First-principles data

Calculations on YNbO4 (No. 4) with PW91 (remark: doubtful: it includes the strain energy of another functional's geometry) yield an energy of formation of -3.12 eV/atom.
With MACE-MPA-0 (machine-learned potential), we obtain for PdNiGe2 (No. 31) an energy of formation of -0.34 eV/atom.
Calculations on YPtZn (I4mm) with PET-OMAD-S (machine-learned potential) yield an energy of formation of -0.76 eV/atom.
With r2SCAN+D3(BJ), we obtain for CsAgO (No. 63) an energy of formation of -0.85 eV/atom.
With DFT-LDA, we obtain for SnPbCSi (No. 25) ((1,1) superlattice) an energy of formation of 0.88 eV/atom.
Calculations on Sc2TaVAl2As2 (Pm) (1 + 1 superlattice) with optB86b-vdW (remark: doubtful: it includes the strain energy of another functional's geometry) yield an energy of formation of -0.43 eV/atom.
Calculations on Ti2CoRuPt2Cu2 (Pmmm) (1 + 1 superlattice) with optB86b-vdW (remark: doubtful: it includes the strain energy of another functional's geometry) yield an energy of formation of -0.50 eV/atom.
Calculations on TiSiGe2 (P-4m2) (2 + 2 superlattice) with DFT (PBE) yield an energy of formation of 0.28 eV/atom.
With DFT (PBE), we obtain for an atomically thin sheet of WSSe (remark: doubtful: it includes the strain energy of another functional's geometry) an energy of formation of -0.70 eV/atom.
With SevenNet-0 (machine-learned potential), we obtain for MoN (P63/mmc) an energy of formation of -0.44 eV/atom. When MoN (phase not stated) is measured, the formation enthalpy is -17 kcal/mol, or -0.369 eV/atom.
Calculations on cubic CsCdBr3 with DFT (PBEsol) yield an energy of formation of -1.37 eV/atom. When CsCdBr3 (P63/mmc) is measured, the formation enthalpy is -1.54 eV/atom (powder, 298.1 K, solution calorimetry).
With PET-OMat-S (machine-learned potential), we obtain for Hf3Zr3C2N2 (No. 148) ((2,2) superlattice) an energy of formation of -1.10 eV/atom.